When a freestanding sheet of In2SSeTe is calculated with GGA-PBE (remark: doubtful), the E_vac − EF is 5.70 eV. When AgZr2 [I4/mmm] is calculated with GGA-PBE, the ΔHf is -0.12 eV atom⁻¹. We ran GFN1-xTB (tight binding) on Si3C [R3m] (remark: doubtful: it relaxed to a cell whose proportions differ from the given one's by over 8%; without LO-TO splitting) and found that its maximum zone-center phonon frequency (no LO-TO splitting) is 636 1/cm. We ran r²SCAN on HfTi2TaO8 [Pm] (lattice fixed to that of HfTi2VO8) and found that its near-Fermi-level density of states (DOS, window half-width ≈ 0.4 eV) is 0.333 states/eV per atom, its spin polarization around the Fermi energy is 63.29 % and its maximum atom-resolved spin moment is 0.316 μ_B. When InGaO3 [Cm] (+2% axial strain in the [010] direction) is calculated with GGA-PBE, the strain energy is 2.573 meV/atom and the uniaxial normal stress (compression negative) is 3.300 GPa. We ran GGA-PBEsol on Sn [I4/mmm] and found that its bulk modulus B is 38 GPa. As measured, Sn (tetragonal, I41/amd) has a bulk modulus of 55.4 GPa (298 K). When In3GaSe4 [I-42m] (-0.75% axial strain in the [001] direction) is calculated with r²SCAN, the strain energy is 0.349 meV/atom and the uniaxial normal stress (compression negative) is -0.528 GPa. We ran HSE06@PBE on NaZnF3 [Pnma] ((001) in-plane biaxial strain of +1.5%) and found that its calculated energy band gap is 6.32 eV. We ran GGA-PBE on InAl2 [I4/mmm] (under 8 GPa) (remark: doubtful) and found that its Fermi-surface average of vF is 11.77 10⁵ m/s. We ran WC on CaF2-type CoSi2 and found that its mean atomic volume is 12.6 Å^3/atom. When it is measured, the volume is 12.87 Å³/atom (diffraction). We ran GFN1-xTB (tight binding) on Nb2WMoSe8 [Pmm2] ((010) in-plane biaxial strain of -0.5%) and found that its mean atomic volume is 18.4 Å^3/atom. When alpha-Si3N4 [P31c] (+1.8% [0001]/[1-100] shear strain) is calculated with GGA-PBEsol, the calculated Eg^dir is 4.552 eV. In the lab, unstrained Si3N4 (P31c) shows an optical gap of 5.6 eV (powder, diffuse reflectance edge). When Li2Mn3NbO8 [C2/m] is calculated with rSCAN, the magnetization M is 0.29 μB/atom. When Cu2NI [I-4m2] (under 4 GPa) is calculated with DFT-LDA, the near-Fermi-level density of states (DOS, window half-width ≈ 0.2 eV) is 0.652 states/eV per atom and the Fermi-surface average of vF is 3.611 10⁵ m/s. When WVS2Se2 [P3m1] (under biaxial strain of +2.4% in the (0001) plane, other dimensions fixed) is calculated with DFT-LDA, the calculated energy band gap is 0.00 eV. When PdCrO2 [C2/m] ((010) in-plane biaxial strain of -0.75%) is calculated with GGA-PBE, the mean atomic volume is 11.3 Å^3/atom. We ran vdW-DF-C09 on LiH2N [P-421m] and found that its ΔHf is -0.66 eV atom⁻¹. Measurements on LiH2N (I-4) find a formation enthalpy of -179.5 kJ/mol (powder, 298.15 K, National Bureau of Standards selected thermochemical value). When CaAgAs [P63/mmc] is calculated with GGA-PBE, the mean atomic volume is 23.1 Å^3/atom. In the lab, CaAgAs (P-62m) shows a volume of 21.32 Å³/atom (diffraction). When CsTlF3 [Pm-3m] is calculated with SevenNet-0 (machine-learned potential), the polycrystalline shear modulus in the Voigt-Reuss-Hill approximation is 15.75 GPa, the VRH Young's modulus is 41.61 GPa, the stiffness matrix element C11 is 67.97 GPa, the stiffness matrix element C12 is 24.02 GPa, the stiffness matrix element C44 is 12.58 GPa and the VRH Poisson's ratio is 0.321. When a sheet of CdHgBr4 is calculated with HSE, the calculated energy band gap is 3.25 eV. We ran SevenNet-0 (machine-learned potential) on GaAl3N4 [Cc] and found that its mean atomic volume is 10.9 Å^3/atom. When Li4NbO4 [I4/m] is calculated with GGA-PBEsol, the ΔHf is -2.21 eV atom⁻¹. When rhombohedral BaTiO3 [R3m] (under 15 GPa) is calculated with GGA-PBEsol, the calculated energy band gap is 1.90 eV. Experiment gives BaTiO3 (perovskite, P4mm) at ambient pressure a band gap of 3.22 eV. We ran GGA-PBE on 2H-SiC [P63mc] (-0.5% uniaxial strain along [0001]) and found that its lowest zone-center optical phonon frequency (negative if imaginary) is 257.0 1/cm and its orientationally averaged electronic relative permittivity εr,∞ is 7.062. When unstrained SiC (P63mc) is measured, the electronic permittivity is 6.84 (along c, long-wavelength limit of Cauchy fit to measured indices).